Computed values

HfTiIr₂Si₄ (#6), at 1.5 GPa; r²SCAN; computed energy gap 0.0 eV
ilmenite-type ZnSnO₃; HSE; computed energy gap 3.0 eV; vs observed: optical gap 3.7 eV (at an unstated temperature, by optical absorption)
Zn₂CdO₃ (#36), +1% biaxial strain in the (001) plane; HSE06@PBE; computed energy gap 1.8 eV
Zn2SnGeN4 (Pc), at 2.5 GPa; GGA-PBEsol; computed energy gap 0.8 eV
ZrSiC2 (P3m1), -1.6% biaxial strain in the (0001) plane; LDA; computed energy gap 0.8 eV
In₂O₃ (#164); r²SCAN; computed energy gap 1.3 eV; vs observed: In2O3 (Ia-3): band gap 2.6 eV
ilmenite CdSnO₃; GGA-PBEsol; computed energy gap 1.1 eV; vs observed: band gap 3.07 eV (ilmenite)
AlB₅N₆ (#155), +2% biaxial strain in the (0001) plane; PBE0@PBE; computed energy gap 5.8 eV
MoVN₂ (#123); PBEsol+SOC; computed energy gap 0.0 eV
InCuO (#15); r²SCAN; computed energy gap 0.0 eV
In₄TeSe₂S (#42); HSE; computed energy gap 0.4 eV
La₄C₂N₅ (#12), on the lattice of La4B2N5; GGA-PBEsol; computed energy gap 0.0 eV
Ba₂PbSn₃O₉ (#123), at 10 GPa; mBJ; computed energy gap 3.4 eV
Cs₂LiInBr₆ (#123), P4/mmm order with 67% unlike pairs; optB86b-vdW; computed energy gap 1.2 eV
Co4HfTaGe4 (Cmmm); GGA-PBE; computed energy gap 0.0 eV
Cs₆ZnSnSe₆ (#8); GGA-PBEsol; computed energy gap 1.5 eV
VPS₄, 2D sheet; r2SCAN+rVV10; computed energy gap 0.0 eV
In₂BiF (#129), -1.6% biaxial strain in the (001) plane; PBE+D3(BJ); computed energy gap 0.0 eV
Sb3Al3PAs5 (P3m1); HSE; computed energy gap 0.0 eV
ordered Al₀.₂₅Ga₀.₇₅P (#215), -3% biaxial strain in the (001) plane; GGA-PBEsol; computed energy gap 1.2 eV
Ti₂SiGeO₈ (#71), +1.5% biaxial strain in the (001) plane, other dimensions held; HSE; computed energy gap 2.8 eV
Pb₂ZrTiO₆ (#123); GGA-PBEsol; computed energy gap 1.6 eV
rutile SnO₂ (#136); PBE0@PBE; computed energy gap 3.4 eV; vs observed: band gap 3.5 eV (approximate)
ordered W₀.₂₅Mo₀.₇₅N (#187), +1.2% shear strain between [11-20] and [1-100]; GGA-PBEsol; computed energy gap 0.0 eV